Computed values

DFT-PBEsol run on MgSnAs2 (space group R3m, rhombohedral) finished: average volume per atom = 28.2 Å^3/atom
MACE-MPA-0 (machine-learned potential) run on ScZrGa2 (space group Pmmm, orthorhombic), under biaxial strain of -2% in the (001) plane finished: elastic strain energy = 7.744 meV/atom, avg. in-plane stress (+ = tension) = -3.209 GPa
DFT (LDA) run on Ga5Al3As4Sb4 (space group Cm) finished: ΔE_f = -0.22 eV atom⁻¹
DFT-PBEsol run on CdHgSTe (space group P3m1), -1.2% uniaxial strain along [0001] finished: average volume per atom = 29.3 Å^3/atom
rSCAN run on ScInGa2O6 (space group R3), on the lattice of ScAl2InO6 (remark: doubtful) finished: hole effective mass m_h* harmonically averaged over directions = 2.632 m_0
DFT-PBE run on SrPbZr2O6 (space group Pmm2), -1.6% biaxial strain in the (010) plane finished: first-shell O bond distance (max.) = 2.156 angstrom, out-of-plane strain ε_⊥ for the (010) orientation = 1.082 %
DFT-PBE run on ordered Mg0.25Cd0.75Se (space group P3m1, trigonal) finished: Hill-averaged shear modulus G_H = 14.83 GPa, VRH Young's modulus = 40.09 GPa, elastic constant C11 = 66.05 GPa, elastic constant C12 = 37.49 GPa, elastic constant C13 = 31.06 GPa
DFT-PBEsol run on Cu2InAlO4 (space group P-3m1, trigonal) finished: elastic constant C33 = 449.8 GPa, elastic constant C44 = 24.10 GPa
SCAN run on Li2SrGa2 (space group I4/mmm, tetragonal), under biaxial strain of +1% in the (001) plane finished: electronic DOS in a window of about ±0.2 eV centered on the Fermi energy = 0.295 states/eV per atom, elastic strain energy = 0.630 meV/atom, avg. in-plane stress (+ = tension) = 0.595 GPa
DFT-HSE06 run on Mo2Se2STe, sheet finished: calculated E_gap = 1.90 eV
HSEsol run on Sr2MgMoO6 (strontium magnesium molybdenum oxide) (space group I4/m, tetragonal), +2.4% [100] uniaxial strain, lateral dimensions fixed finished: calculated E_gap = 3.49 eV [experiment: unstrained Sr2MgMoO6 (I4/m): band gap = 2.7 eV (powder, diffuse reflectance)]
PET-OMAD-S (machine-learned potential) run on ordered Zr0.5Hf0.5O2 (space group P-4m2, tetragonal), pressurized to 3 GPa finished: average volume per atom = 10.8 Å^3/atom
DFT-PBE run on K2PtBr6 (dipotassium hexabromoplatinate) (space group Fm-3m, cubic), pressurized to 2 GPa finished: CBM effective mass = 0.39 m_0
DFT (LDA) run on Y2ScGaN4 (space group R-3m, rhombohedral) finished: elastic constant C13 = 107.8 GPa, elastic constant C33 = 380.7 GPa, elastic constant C44 = 91.28 GPa
DFT-PBEsol run on Li4Ti2SnSiO10 (space group P-4m2) finished: calculated E_gap = 3.26 eV
DFT-PBEsol run on HfV2Si3 (space group Cmmm), on the lattice of HfTi2Si3 finished: electronic DOS in a window of about ±0.2 eV centered on the Fermi energy = 0.791 states/eV per atom
PBE+D3(BJ) run on MgInAlO4 (space group Imma, orthorhombic), under biaxial strain of -2.25% in the (001) plane finished: calculated E_gap = 2.88 eV
PBE+D3 run on GaTe (gallium monotelluride), sheet finished: lowest Γ-point phonon frequency excluding acoustic modes (imaginary reported as negative) = 43.30 cm-1
GFN1-xTB (tight binding) run on ordered Sn0.25Si0.75C (space group P3m1, trigonal), under biaxial strain of +1.5% in the (0001) plane finished: calculated E_gap = 1.96 eV
DFT-PBE run on Cu6B2C3O3 (space group Pmm2, orthorhombic) finished: electronic DOS in a window of about ±0.4 eV centered on the Fermi energy = 0.338 states/eV per atom
DFT (LDA) run on Sc2Ge2Te5 (space group P-3m1, trigonal), +1.6% (10-10) biaxial strain, out-of-plane dimension fixed finished: elastic strain energy = 3.765 meV/atom, avg. in-plane stress (+ = tension) = 1.288 GPa
DFT-PBE run on TiV2TaO8 (space group Pm, monoclinic) finished: net magnetic moment μ = 0.25 μ_B/atom
r2SCAN+D3(BJ) run on NaKO (space group F-43m) (remark: doubtful: it includes the strain energy of another functional's geometry) finished: ΔE_f = -1.22 eV atom⁻¹
r2SCAN+D3(BJ) run on ordered In0.5Ga0.5Se (space group R3m, rhombohedral) (remark: without LO-TO splitting) finished: highest-frequency Γ mode without LO–TO splitting = 270 cm-1
PET-MAD-S 1.6 (machine-learned potential) run on beta′-MgAg finished: average volume per atom = 18.0 Å^3/atom [experiment: volume = 18.00 Å³/atom (diffraction)]
rev-vdW-DF2 run on W2Mo2S3Te5 (space group Pm) finished: ΔE_f = -0.42 eV atom⁻¹
DFT-PBE run on CuGeO2 (space group Cmc21, orthorhombic), under biaxial strain of -1% in the (001) plane finished: average volume per atom = 12.1 Å^3/atom
DFT-PBE run on Ni2PdSn (space group F-43m, cubic) finished: ΔE_f = -0.19 eV atom⁻¹
DFT-PBEsol run on In6As5N (space group P31m, trigonal) finished: Hill-averaged shear modulus G_H = 26.94 GPa, VRH Young's modulus = 70.82 GPa, elastic constant C11 = 101.5 GPa, elastic constant C12 = 49.57 GPa, elastic constant C13 = 36.94 GPa, elastic constant C33 = 122.9 GPa
SevenNet-l3i5 (machine-learned potential) run on InBiOTe (space group P4/nmm, tetragonal) finished: ΔE_f = -0.54 eV atom⁻¹
MEAM (force field) run on MnFe2Ni3 (space group Pmmm) finished: average volume per atom = 11.6 Å^3/atom
DFT-PBE run on ordered Li0.5K0.5F (space group P4/mmm, tetragonal), in the LiAgF2 lattice finished: mean NN distance = 2.377 angstrom, avg. NN distance at the K site (6 neighbors) = 2.396 angstrom